First-principles data

Within r²SCAN, Nb2V2CrMoAl2 (space group Pmn21) ((2,2) superlattice) is found to have a density of 6.799 g/cm³, a mean distance to the nearest neighbour of 2.491 Å, a lattice constant a of 4.950 Å, a lattice constant b of 6.790 Å, a lattice constant c of 7.116 Å and a mean distance from Mo to its 14 nearest neighbours of 2.882 Å.
Pd3Cu2Sb (space group Cmmm) was studied in r²SCAN, where its density equals 10.61 g/cm³, its mean distance to the nearest neighbour equals 2.660 Å, its lattice constant a equals 4.019 Å, its lattice constant b equals 11.76 Å, its lattice constant c equals 3.763 Å and its mean distance from Cu to its 12 nearest neighbours equals 2.745 Å.
HfBiSb (space group P4/nmm) ((1,1) superlattice) was studied in r²SCAN, where its density equals 10.85 g/cm³, its mean distance to the nearest neighbour equals 2.974 Å, its lattice constant a equals 4.228 Å, its lattice constant c equals 8.719 Å, its mean distance from Sb to its 5 nearest neighbours equals 3.089 Å and its mean distance from Bi to its 5 nearest neighbours equals 3.036 Å.
Sc2Te3 (space group I41md) was studied in HSE06, where its density equals 3.629 g/cm³, its mean distance to the nearest neighbour equals 2.766 Å, its lattice constant a equals 8.197 Å, its lattice constant c equals 12.88 Å and its mean distance from Sc to its 4 nearest neighbours equals 2.802 Å. In the lab, Sc2Te3 (phase not stated) shows a density of 5.29 g/cm³.
Ta3Te (space group Pm-3n) was studied in r²SCAN, where its density equals 15.20 g/cm³, its mean distance to the nearest neighbour equals 2.714 Å, its lattice constant a equals 5.272 Å and its mean distance from Ta to its 14 nearest neighbours equals 3.063 Å.
tetragonal Mo2B (space group I4/mcm) was studied in r²SCAN, where its density equals 9.242 g/cm³, its mean distance to the nearest neighbour equals 2.375 Å, its lattice constant a equals 5.540 Å, its lattice constant c equals 4.747 Å and its mean distance from Mo to its 15 nearest neighbours equals 2.752 Å. In experiments on Mo2B (I4/mcm), the density is 9.26 g/cm³ (tetragonal) and a = 5.543, c = 4.735 Å (experimental value quoted from Kiessling).
Within GGA-PBEsol, CsGdSe2 (space group R-3m) is found to have a density of 5.832 g/cm³, a mean distance to the nearest neighbour of 3.055 Å, a lattice constant a of 4.233 Å, a lattice constant c of 24.67 Å and a mean distance from Se to its 3 nearest neighbours of 2.892 Å.
Co2PtPdCuSi (space group P-4m2) (4 + 4 superlattice) was studied in GGA-PBEsol, where its density equals 10.19 g/cm³, its mean distance to the nearest neighbour equals 2.373 Å, its lattice constant a equals 3.864 Å, its lattice constant c equals 22.31 Å, its mean distance from Si to its 8 nearest neighbours equals 2.360 Å and its mean distance from Cu to its 8 nearest neighbours equals 2.406 Å.
Within r²SCAN, NiPtAuZn (space group P4/mmm) ((1,1) superlattice) is found to have a density of 15.11 g/cm³, a mean distance to the nearest neighbour of 2.656 Å, a lattice constant a of 3.950 Å, a lattice constant c of 7.271 Å, a mean distance from Au to its 12 nearest neighbours of 2.754 Å and a mean distance from Pt to its 12 nearest neighbours of 2.688 Å.
Ni2Pd2GeSi (space group P4mm) ((1,1) superlattice) was studied in r²SCAN, where its density equals 8.351 g/cm³, its mean distance to the nearest neighbour equals 2.366 Å, its lattice constant a equals 3.975 Å, its lattice constant c equals 5.423 Å, its mean distance from Ni to its 9 nearest neighbours equals 2.571 Å and its mean distance from Pd to its 9 nearest neighbours equals 2.649 Å.
BaSrOTe (space group Pma2) ((2,2) superlattice) was studied in HSE06, where its density equals 5.151 g/cm³, its mean distance to the nearest neighbour equals 2.721 Å, its lattice constant a equals 6.953 Å, its lattice constant b equals 9.799 Å, its lattice constant c equals 6.975 Å and its mean distance from Ba to its nearest neighbour equals 2.565 Å.
Hf3Zr3MnInBi (space group P3) ((2,2) superlattice) was studied in r²SCAN, where its density equals 10.19 g/cm³, its mean distance to the nearest neighbour equals 2.830 Å, its lattice constant a equals 7.935 Å, its lattice constant c equals 7.102 Å, its mean distance from Zr to its 2 nearest neighbours equals 2.827 Å and its mean distance from Hf to its 2 nearest neighbours equals 2.797 Å.
HfZrCN (space group P-3m1) ((4,4) superlattice) was studied in r²SCAN, where its density equals 9.986 g/cm³, its mean distance to the nearest neighbour equals 2.278 Å, its lattice constant a equals 3.241 Å, its lattice constant c equals 21.62 Å, its mean distance from N to its 6 nearest neighbours equals 2.307 Å and its mean distance from C to its 6 nearest neighbours equals 2.312 Å.
Within HSE06, LaTaO4 (space group P2/c) is found to have a density of 7.727 g/cm³, a mean distance to the nearest neighbour of 2.001 Å, a lattice constant a of 5.312 Å, a lattice constant b of 5.722 Å, a lattice constant c of 5.467 Å and a β of the conventional cell of 96.76 °.
LiCu3 (space group I4/mmm) was studied in r²SCAN, where its density equals 7.096 g/cm³, its mean distance to the nearest neighbour equals 2.529 Å, its lattice constant a equals 3.577 Å, its lattice constant c equals 7.227 Å and its mean distance from Li to its 12 nearest neighbours equals 2.538 Å.
PbSiGe6C2 (space group Pmm2) ((2,2) superlattice) was studied in r²SCAN, where its density equals 6.197 g/cm³, its mean distance to the nearest neighbour equals 2.221 Å, its lattice constant a equals 3.425 Å, its lattice constant b equals 20.84 Å, its lattice constant c equals 5.218 Å and its mean distance from Si to its 4 nearest neighbours equals 2.323 Å.
Within r2SCAN+rVV10, SnZnTeSe (space group P3m1) is found to have a density of 5.343 g/cm³, a mean distance to the nearest neighbour of 2.642 Å, a lattice constant a of 4.176 Å, a lattice constant c of 16.07 Å and a mean distance from Te to its 3 nearest neighbours of 2.547 Å.
SrNiRuSiGe (space group Imm2) (1 + 1 superlattice) was studied in r²SCAN, where its density equals 6.401 g/cm³, its mean distance to the nearest neighbour equals 2.521 Å, its lattice constant a equals 4.038 Å, its lattice constant b equals 4.060 Å, its lattice constant c equals 11.02 Å and its mean distance from Ge to its 4 nearest neighbours equals 2.415 Å.